Compound & Symmetry & System & Functional & Remark & Volume per atom [A^3/atom] & experiment \\
\hline
rhombohedral KLaO$_2$ & R$\bar{3}$m & - & r2SCAN+D3(BJ) & - & 18.3 & volume = 18.49 Å³/atom (diffraction) \\
hexagonal Ti$_2$Se & P6$_3$/mmc & - & revTPSS & - & 17.2 & Ti2Se (Pnnm): volume = 16.46 Å³/atom (diffraction) \\
monoclinic MgSbSe$_2$I & C2/m & - & PET-OMat-S (machine-learned potential) & - & 28.8 & - \\
SrZn5 & F-43m & - & mBEEF & - & 19.3 & SrZn5 (Pnma): volume = 19.59 Å³/atom (diffraction) \\
triclinic Hg$_2$InAlI$_4$ & P1 & biaxial ε$_∥$ = +2.25%, (001) plane & r2SCAN & - & 41.8 & - \\
CsLiHgSe2 & I-4m2 & - & rSCAN & - & 28.9 & - \\
orthorhombic La$_3$Zn$_2$ & Immm & - & SG4 & - & 26.9 & - \\
trigonal LaCu$_2$InO$_4$ & P$\bar{3}$m1 & - & rev-vdW-DF2 & - & 16.2 & - \\
CsKRb2Mg4Sb4 & I4mm & - & PBEsol+D3(BJ) & - & 31.5 & - \\
tetragonal Hf$_3$ZrPd$_2$ & P4mm & - & PBEsol & - & 19.0 & - \\
As2Te2Se & P21/m & - & PET-OMat-S (machine-learned potential) & - & 31.2 & - \\
rhombohedral Pd$_5$Sn & R32 & - & vdW-DF3-opt2 & - & 15.6 & - \\
trigonal Sr$_3$SSe$_2$ & P$\bar{3}$m1 & - & r2SCAN & - & 29.7 & - \\
MgYPdAu & F-43m & - & PBEsol & - & 19.2 & - \\
ZrPtZn & P-62m & - & HSEsol & - & 16.9 & - \\
trigonal MgHgTe$_2$ & P3m1 & - & MS-PBEl & - & 35.0 & - \\
zinc blende GaN & F$\bar{4}$3m & P = 12 GPa & GFN1-xTB (tight binding) & - & 11.7 & GaN (P63mc) at ambient pressure: volume = 11.52 Å³/atom (diffraction) \\
rhombohedral In$_5$P$_2$AsSb$_2$ & R3m & - & PBEsol & - & 29.5 & - \\
monoclinic Mo$_3$Pt & P2/m & - & PBEsol & - & 15.2 & Mo3Pt (Pm-3n): volume = 15.50 Å³/atom (diffraction) \\
rhombohedral InAl$_4$P$_3$As$_2$ & R3m & P = 4.5 GPa & GFN1-xTB (tight binding) & - & 21.2 & - \\
monoclinic AuSn$_2$ & C2/m & - & mBEEF & doubtful: it relaxed to a cell whose proportions differ from the given one's by over 8% & 23.4 & AuSn2 (Pbca): volume = 23.88 Å³/atom (diffraction) \\
triclinic CdGaAlSSe$_3$ & P1 & biaxial ε$_∥$ = -2%, (001) plane & SevenNet-0 (machine-learned potential) & - & 25.6 & - \\
tetragonal Mg$_2$Cd$_3$ZnSe$_6$ & P$\bar{4}$m2 & - & vdW-DF3-opt1 & - & 26.3 & - \\
tetragonal rutile VO$_2$ & - & P = 4.5 GPa & r2SCAN & - & 9.6 & VO2 (P42/mnm) at ambient pressure: volume = 9.77 Å³/atom (diffraction) \\